Simulation summary

Compound; Symmetry; Case; Theory; Result; lab value
AuInCl4; R-3m; -; PBE+D3(BJ); "theoretical density 5.043 g/cm3; mean nearest-neighbour (NN) spacing 2.310 Å; lattice parameter a 5.536 Å; lattice parameter c 16.88 Å; Au-site bond length averaged over the 2 nearest neighbours 2.339 Å"; -
GeC3; P-6m2; -; PBE+D3(BJ)+SOC; mean atomic volume 13.4 A^3/atom; -
NaScSi2O6; C2/c; -; MACE-MPA-0 (machine-learned potential); mean atomic volume 11.8 A^3/atom; volume 11.38 Å³/atom (diffraction)
CuIn2Sn2; C2/c; ε_biax = +0.5% in the (100) plane; PBEsol; calculated electronic band gap 0.00 eV; -
ordered Si2.5Ge0.5N4; Pm; ε_biax = -2.4% in the (100) plane; SevenNet-l3i5 (machine-learned potential); "total energy per atom referenced to zero strain 17.09 meV atom⁻¹; mean in-plane stress (negative in compression) -10.64 GPa"; -
TaSiC2; R3m; -; PET-MAD-S 1.6 (machine-learned potential); mean atomic volume 12.2 A^3/atom; -
cubic Cs3AlF6; -; -; MACE-MPA-0 (machine-learned potential); mean atomic volume 21.0 A^3/atom; volume 20.26 Å³/atom (diffraction)
CsMgF3; Pm-3m; -; PBEsol; static k value 7.5; -